At the QSGW level, chalcopyrite silver gallium ditelluride shows a QSGW direct band gap of 1.64 eV. In experiments on it, the band gap is 1.32 eV.